{"compound": "Ta2VFe (110) surface", "space_group": "P4/mmm", "system": "t_film = 6.5 Å", "method": "DFT (PBEsol)", "D(E) averaged from about 0.2 eV below to about 0.2 eV above EF [states/eV per atom]": 1.333, "spin polarization near the Fermi level [%]": 11.14, "maximum site-projected spin moment [Bohr magnetons]": 0.953}
{"compound": "ordered CdS0.25Se0.75", "space_group": "Pmm2", "system": "phosphorus incorporated on the sulfur sublattice, 1 in every 4 substituted", "method": "SevenNet-l3i5 (machine-learned potential)", "ΔE_sub [eV]": 1.60}
{"compound": "K2SrZn2S4", "space_group": "C2/m", "system": "neutral strontium-on-potassium antisite defect, 27-atom cell, chemical potentials of the pure elements", "method": "hybrid DFT (HSE06)", "remark": "doubtful: it includes the strain energy of another functional's geometry", "defect formation energy [eV]": 0.62}
{"compound": "strontium phosphide", "space_group": "P-3m1", "method": "DFT (PBEsol)", "cell volume per atom [A^3/atom]": 29.6}
{"compound": "W3MoSe5Te3", "space_group": "P1", "method": "DFT (LDA)", "calculated largest gap near EF [eV]": 0.842, "calculated HOMO-LUMO energy gap ΔEHL [eV]": 0.842}
{"compound": "KNaRu2O6", "space_group": "C2/c", "method": "DFT (PBEsol)", "remark": "not the ground state; doubtful", "calculated largest gap near EF [eV]": 0.349}
{"compound": "IrCo8 (001) surface", "space_group": "I4/mmm", "system": "t_film = 7.0 Å", "method": "BEEF-vdW", "remark": "doubtful: it includes the strain energy of another functional's geometry", "γ_surf [J m⁻²]": 2.48}
{"compound": "M'-YTaO4", "space_group": "P2/c", "system": "Gd substituting for Ta, 1 in 4", "method": "hybrid DFT (HSE06)", "calculated largest gap near EF [eV]": 3.676, "calculated HOMO-LUMO energy gap ΔEHL [eV]": 1.720, "cell spin magnetic moment [Bohr magnetons]": 5, "maximum site-projected spin moment [Bohr magnetons]": 6.819, "expt.": "undoped YTaO4 (P2/c): band gap = 5.1 eV (powder, absorption edge and luminescence excitation)"}
{"compound": "ZrRhAl5", "space_group": "P4/mmm", "system": "neutral rhodium-on-zirconium antisite defect, 28-atom cell, chemical potentials of the pure elements", "method": "SevenNet-0 (machine-learned potential)", "defect formation energy [eV]": 0.46}
{"compound": "Ti2ZnN MAX phase", "system": "silicon incorporated on the zinc sublattice, x_Si = 25%", "method": "DFT (r2SCAN)", "unit-cell edge length a [Å]": 3.000, "c-axis lattice parameter [Å]": 13.15, "avg. dopant–NN distance (12 neighbors) [Å]": 2.826, "change in average atomic volume [%]": -1.444}
{"compound": "Sc2NiAl", "space_group": "Pmm2", "system": "neutral scandium-site vacancy (14-fold site), 32-atom host supercell", "method": "DFT (r2SCAN)", "maximum displacement of a host atom from its unrelaxed position [Å]": 0.556}
{"compound": "Pt5Al (10-10) surface", "space_group": "P-62m", "system": "t_film = 16.6 Å", "method": "MEAM (force field)", "γ_surf [J m⁻²]": 2.15}
{"compound": "Au5Ag2In6Sb2", "space_group": "P1", "system": "neutral antimony-site vacancy (10-fold site), 30-atom host supercell", "method": "DFT (PBEsol)", "mean radial shift ⟨Δr⟩ of the defect's first neighbours (negative if inward) [Å]": -0.057, "maximum displacement of a host atom from its unrelaxed position [Å]": 0.377}
{"compound": "Tl2TiCl2Br4", "space_group": "C2/m", "system": "(001) surface, 11.7 Å film", "method": "DFT (PBEsol)", "valence band maximum below the vacuum level [eV]": 6.50}
{"compound": "Zr5Ga3", "space_group": "P63/mcm", "system": "vanadium incorporated on the zirconium sublattice (8-fold site), 1 in every 20 substituted", "method": "hybrid DFT (HSE06)", "ΔE_sub [eV]": 0.50}
{"compound": "Sr2PdCuAs4 (110) surface", "space_group": "Amm2", "system": "t_film = 7.9 Å", "method": "vdW-DF3-opt1", "remark": "doubtful: it includes the strain energy of another functional's geometry", "γ_surf [J m⁻²]": 0.88}